First-principles data

## MgSiO3 (C2/m), +3% biaxial strain in the (100) plane
DFT-LDA results
lattice constant a: 12.03 Å
lattice constant b: 2.970 Å
lattice constant c: 5.736 Å
density: 3.327 g/cm³
mean distance to the nearest neighbour: 1.715 Å
shortest distance from Si to its first shell of neighbours: 1.605 Å
measured: unstrained MgSiO3 (phase not stated): density = 3.19 g/cm³ (monoclinic)

## NiAs₂O₆ (P3̄1m), +2% isotropic strain within the (0001) plane
DFT (PBE) results
lattice constant a: 4.952 Å
lattice constant c: 4.428 Å
density: 5.378 g/cm³
mean distance to the nearest neighbour: 1.914 Å
shortest distance from O to its first shell of neighbours: 1.884 Å
longest distance from O to its first shell of neighbours: 1.884 Å
measured: unstrained NiAs2O6 (P-31m): a = 4.758, c = 4.435 Å (neutron powder diffraction)

## Co2Ni3Si10 (R-3m), +1.5% uniaxial strain along [0001]
DFT (PBEsol) results
lattice constant a: 3.761 Å
lattice constant c: 47.00 Å
density: 4.975 g/cm³
mean distance to the nearest neighbour: 2.297 Å
shortest distance from Ni to its first shell of neighbours: 2.306 Å
longest distance from Ni to its first shell of neighbours: 2.396 Å

## Sc2InGaO6 (P-3m1)
DFT (PBE) results
lattice constant a: 3.394 Å
lattice constant c: 12.57 Å
density: 4.905 g/cm³
mean distance to the nearest neighbour: 2.081 Å

## BST50 (BaSrTi₂O₆) (Pm), under an applied pressure of 4 GPa
DFT (PBE) results
lattice constant a: 3.979 Å
lattice constant b: 3.940 Å
lattice constant c: 7.943 Å
density: 5.556 g/cm³
mean distance to the nearest neighbour: 2.064 Å
shortest distance from Ba to its first shell of neighbours: 2.773 Å

## NbPI (P6̄m2)
rev-vdW-DF2 results
lattice constant a: 3.716 Å
lattice constant c: 12.63 Å
density: 5.514 g/cm³
mean distance to the nearest neighbour: 2.649 Å

## V3PtZn8 (P4/mmm)
DFT (PBE) results
remark: not the ground state; doubtful
lattice constant a: 3.815 Å
lattice constant c: 11.73 Å
density: 8.466 g/cm³
mean distance to the nearest neighbour: 2.698 Å

## Cd₃ZnSe₄ (Cm), +1% isotropic strain within the (010) plane
DFT (PBEsol) results
lattice constant a: 15.80 Å
lattice constant b: 4.171 Å
lattice constant c: 7.393 Å
density: 5.533 g/cm³
mean distance to the nearest neighbour: 2.550 Å
shortest distance from Cd to its first shell of neighbours: 2.611 Å

## Sc₂ZrAs₂Se₂ (Pmmm), -2% isotropic strain within the (001) plane
DFT-LDA results
lattice constant a: 5.176 Å
lattice constant b: 5.188 Å
lattice constant c: 5.337 Å
density: 5.666 g/cm³
mean distance to the nearest neighbour: 2.589 Å
shortest distance from Sc to its first shell of neighbours: 2.588 Å

## Hf₂WTiO₈ (Cmmm)
DFT-LDA results
lattice constant a: 6.638 Å
lattice constant b: 6.729 Å
lattice constant c: 6.131 Å
density: 8.691 g/cm³
mean distance to the nearest neighbour: 1.983 Å

## Ca₃FeN₃ (P6₃/m), +1% isotropic strain within the (0001) plane
DFT (PBEsol) results
lattice constant a: 7.178 Å
lattice constant c: 4.907 Å
density: 3.308 g/cm³
mean distance to the nearest neighbour: 2.053 Å
shortest distance from Ca to its first shell of neighbours: 2.457 Å
longest distance from Ca to its first shell of neighbours: 2.608 Å

## Ge₃Si₃N₈ (P6̄)
DFT (PBE) results
lattice constant a: 7.891 Å
lattice constant c: 3.017 Å
density: 4.228 g/cm³
mean distance to the nearest neighbour: 1.776 Å

## TaNb₂TiCo₈ (P3m1), +1% strain applied along the [0001] axis
DFT (PBE) results
lattice constant a: 4.741 Å
lattice constant c: 7.779 Å
density: 9.718 g/cm³
mean distance to the nearest neighbour: 2.489 Å
shortest distance from Ti to its first shell of neighbours: 2.772 Å
longest distance from Ti to its first shell of neighbours: 2.903 Å

## Co2Ni5Al7 (P2/m)
DFT-LDA results
lattice constant a: 6.342 Å
lattice constant b: 2.800 Å
lattice constant c: 9.001 Å
density: 6.301 g/cm³
mean distance to the nearest neighbour: 2.440 Å
β of the conventional cell: 98.32 °

## cubic Sr₂CaWO₆, under an applied pressure of 8 GPa
DFT (PBEsol) results
lattice constant a: 8.071 Å
density: 6.255 g/cm³
mean distance to the nearest neighbour: 2.109 Å
shortest distance from Sr to its first shell of neighbours: 2.856 Å
longest distance from Sr to its first shell of neighbours: 2.856 Å
change in volume: -5.304 %

## rock-salt lithium chloride (Fm3̄m)
DFT (PBE) results
lattice constant a: 5.150 Å
density: 2.061 g/cm³
mean distance to the nearest neighbour: 2.575 Å
shortest distance from Li to another atom: 2.575 Å
measured: a = 5.13 Å (cF8), density = 2.068 g/cm³ (rock salt, 295 K, X-ray density)

## In3AlP3As (P3m1), +0.75% uniaxial strain along [0001]
r2SCAN meta-GGA results
lattice constant a: 4.115 Å
lattice constant c: 13.69 Å
density: 4.460 g/cm³
mean distance to the nearest neighbour: 2.501 Å
shortest distance from In to its first shell of neighbours: 2.543 Å
longest distance from In to its first shell of neighbours: 2.642 Å

## Ti₃O (P312), -1% isotropic strain within the (0001) plane
DFT (PBEsol) results
lattice constant a: 5.046 Å
lattice constant c: 14.18 Å
density: 5.086 g/cm³
mean distance to the nearest neighbour: 2.085 Å
shortest distance from Ti to its first shell of neighbours: 2.083 Å
longest distance from Ti to its first shell of neighbours: 2.089 Å
measured: unstrained Ti3O (P312): a = 5.142, c = 14.308 Å (cell quoted from ICSD entry 36055)

## Mg₆SeTe₅ (Cmmm), +1.6% isotropic strain within the (001) plane
r2SCAN meta-GGA results
lattice constant a: 5.966 Å
lattice constant b: 17.93 Å
lattice constant c: 5.819 Å
density: 4.604 g/cm³
mean distance to the nearest neighbour: 2.861 Å
shortest distance from Te to its first shell of neighbours: 2.909 Å

## chromium trioxide (CrO₃) (Ama2), -3.6% isotropic strain within the (001) plane
PBE+D3(BJ) results
lattice constant a: 5.542 Å
lattice constant b: 8.174 Å
lattice constant c: 4.918 Å
density: 2.982 g/cm³
mean distance to the nearest neighbour: 1.624 Å
shortest distance from O to its first shell of neighbours: 1.581 Å
measured: CrO3 (Ama2): a = 5.743, b = 8.557, c = 4.789 Å (diffraction, on the paper's own axes); unstrained CrO3 (Ama2): density = 2.8 g/cm³

## DyMn₄Si₂ (P4₂/mnm)
DFT (PBE) results
lattice constant a: 6.971 Å
lattice constant c: 3.894 Å

## TaNbCN (Pm)
r2SCAN meta-GGA results
lattice constant a: 5.705 Å
lattice constant b: 3.262 Å
lattice constant c: 5.852 Å
density: 9.146 g/cm³
mean distance to the nearest neighbour: 2.034 Å
β of the conventional cell: 90.77 °

## Th₃Al₂ (P4/mbm), +3% isotropic strain within the (001) plane
r2SCAN meta-GGA results
lattice constant a: 8.853 Å
lattice constant c: 3.620 Å
density: 8.779 g/cm³
mean distance to the nearest neighbour: 3.092 Å
shortest distance from Th to its first shell of neighbours: 3.152 Å
strain normal to the (001) plane: -2.951 %
measured: unstrained Th3Al2 (tetragonal, P4/mbm): density = 9.02 g/cm³ (powder, X-ray density); unstrained Th3Al2 (tetragonal, P4/mbm): a = 8.13, c = 4.22 Å (X-ray diffraction)

## PtNiGe₂ (Pmc2₁), +1.2% isotropic strain within the (001) plane
DFT (PBE) results
lattice constant a: 3.641 Å
lattice constant b: 6.133 Å
lattice constant c: 5.545 Å
density: 10.70 g/cm³
mean distance to the nearest neighbour: 2.431 Å
shortest distance from Ge to its first shell of neighbours: 2.414 Å